Simulation summary

PBEsol gives Ti6Ga2C (space group P4/mmm) a lowest optical phonon at the zone centre (negative if imaginary) of 139.1 cm⁻¹.
PBEsol predicts that LiBiS₂ (space group R3̄m) (ε_biax = +1.5% in the (0001) plane, all other strains zero) has a lowest optical phonon at the zone centre (negative if imaginary) of 73.48 cm⁻¹.
SevenNet-0 (machine-learned potential) gives MnP-type PtGe (-0.75% (100) biaxial strain) a lowest optical phonon at the zone centre (negative if imaginary) of 18.46 cm⁻¹.
r²SCAN predicts that ordered In₁.₅Ga₀.₅Se₃ (space group R3) has a lowest optical phonon at the zone centre (negative if imaginary) of 48.23 cm⁻¹.
PET-OMat-S (machine-learned potential) predicts that LaPdSi (space group I4₁md) ([110] axis strained uniaxially by +0.75%) has a lowest optical phonon at the zone centre (negative if imaginary) of 66.01 cm⁻¹.
PET-MAD-S 1.6+D3(BJ) (machine-learned potential) predicts that HfSn₂O₆ (space group P3̄1m) (+2.4% strain along [0001], no Poisson relaxation) has a lowest optical phonon at the zone centre (negative if imaginary) of 105.0 cm⁻¹.
LDA gives PoCl (space group C2/m) (+1.5% (001) biaxial strain) (remark: doubtful: it relaxed to a cell whose proportions differ from the given one's by over 8%) a lowest optical phonon at the zone centre (negative if imaginary) of 34.44 cm⁻¹.
PBEsol predicts that MgFeNi2C (space group P4/mmm) (-0.5% uniaxial strain along [100]) has a lowest optical phonon at the zone centre (negative if imaginary) of 110.1 cm⁻¹.
SevenNet-0+D3(BJ) (machine-learned potential) predicts that ordered Ta₀.₅Nb₀.₅OBr₂I (space group Cm) ([001] axis strained uniaxially by -0.8%) has a lowest optical phonon at the zone centre (negative if imaginary) of -110.2 cm⁻¹.
MACE-MPA-0 (machine-learned potential) predicts that Ru₃Pt₂Ni (space group P4/mmm) (-0.75% (100) biaxial strain) has a lowest optical phonon at the zone centre (negative if imaginary) of 86.96 cm⁻¹.
PET-MAD-S 1.6+D3(BJ) (machine-learned potential) gives Rh3P3I5Cl (space group P31m) a lowest optical phonon at the zone centre (negative if imaginary) of 40.34 cm⁻¹.
r²SCAN predicts that Y2C electride (space group R-3m) (-0.8% biaxial strain in the (0001) plane) has a lowest optical phonon at the zone centre (negative if imaginary) of 130.8 cm⁻¹.
LDA gives MgPtSi (space group F4̄3m) a lowest optical phonon at the zone centre (negative if imaginary) of 213.6 cm⁻¹.
r²SCAN predicts that PbBiO₂F (space group P2₁/m) ([001] axis strained uniaxially by +0.75%) has a lowest optical phonon at the zone centre (negative if imaginary) of 46.75 cm⁻¹, a mean electronic relative permittivity of 4.615 and a long-wavelength refractive index (mean over directions) of 2.148.
HSE06 gives SrIrNiP₂ (space group I4̄m2) a lowest optical phonon at the zone centre (negative if imaginary) of 91.32 cm⁻¹.
PBEsol predicts that Ta₂S₅ (space group C2/m) has a lowest optical phonon at the zone centre (negative if imaginary) of -88.51 cm⁻¹.
r²SCAN predicts that LiLu₂O₃H (space group Immm) has a lowest optical phonon at the zone centre (negative if imaginary) of 76.59 cm⁻¹.
PBEsol predicts that La4Pb3GeO4 (space group I4mm) (on the lattice of La4SnPb3O4) has a lowest optical phonon at the zone centre (negative if imaginary) of 29.22 cm⁻¹.
HSEsol gives Nb₂CuGe (space group P4/mmm) a lowest optical phonon at the zone centre (negative if imaginary) of 136.6 cm⁻¹.
PET-OMAD-S+D3(BJ) (machine-learned potential) gives BiSb3S6 (space group Cm) (at 1 GPa) a lowest optical phonon at the zone centre (negative if imaginary) of 52.15 cm⁻¹.
optB86b-vdW gives BeS (space group P-3m1) (on the lattice of BeSe) a lowest optical phonon at the zone centre (negative if imaginary) of 159.9 cm⁻¹.
PBEsol predicts that TiPt3 (space group I4/mmm) has a lowest optical phonon at the zone centre (negative if imaginary) of 106.2 cm⁻¹.
PBEsol predicts that CoB₂ (space group Pmmn) has a lowest optical phonon at the zone centre (negative if imaginary) of 192.2 cm⁻¹.
PBEsol gives Ca₂ZnNi₂ (space group Immm) (-0.8% (100) biaxial strain) a lowest optical phonon at the zone centre (negative if imaginary) of 124.6 cm⁻¹.
Stillinger-Weber (force field) gives ordered Cd₀.₇₅Zn₀.₂₅Te₀.₇₅S₀.₂₅ (space group Pmm2) ([001] axis strained uniaxially by +2%) a lowest optical phonon at the zone centre (negative if imaginary) of 56.41 cm⁻¹.
PET-OMat-S+D3(BJ) (machine-learned potential) predicts that CaLu₂O₄ (space group Fd3̄m) has a lowest optical phonon at the zone centre (negative if imaginary) of 73.37 cm⁻¹, a mean lattice thermal conductivity at 300 K of 13.73 W/(m K) and a mean lattice thermal conductivity at 300 K with a single isotope of each element of 13.75 W/(m K).
PBEsol predicts that ordered Hg₀.₂Zn₀.₈Se₀.₂Te₀.₈ (space group R3m) has a lowest optical phonon at the zone centre (negative if imaginary) of 20.16 cm⁻¹ and a lattice thermal conductivity across the c axis at 300 K of 2.575 W/(m K).
PET-OMAD-S+D3(BJ) (machine-learned potential) predicts that N₃Cl (space group Cmc2₁) (at 2 GPa) (remark: doubtful: it relaxed to a cell whose proportions differ from the given one's by over 8%) has a lowest optical phonon at the zone centre (negative if imaginary) of 86.72 cm⁻¹.
HSE06+D3(BJ) gives SiS₂ (space group Ibam) (at 6 GPa) a lowest optical phonon at the zone centre (negative if imaginary) of 147.8 cm⁻¹.
MACE-MPA-0 (machine-learned potential) predicts that Ta₂NbWMo₂ (space group Cmmm) has a lowest optical phonon at the zone centre (negative if imaginary) of 114.4 cm⁻¹.
HISS gives ZrGeSb (space group P4/nmm) ([001] axis strained uniaxially by +1%) a lowest optical phonon at the zone centre (negative if imaginary) of 102.6 cm⁻¹.
r²SCAN gives NbFeSb (space group F-43m) (-2% biaxial strain in the (001) plane) a lowest optical phonon at the zone centre (negative if imaginary) of 198.3 cm⁻¹, a mean lattice thermal conductivity at 300 K of 33.74 W/(m K), a lattice thermal conductivity across the c axis at 300 K of 34.87 W/(m K), a lattice thermal conductivity along the c axis at 300 K of 31.50 W/(m K) and a mean lattice thermal conductivity at 300 K with a single isotope of each element of 34.12 W/(m K). Experimentally, unstrained NbFeSb (F-43m) has a thermal conductivity of 17 W/(m K) (polycrystal, 295 K).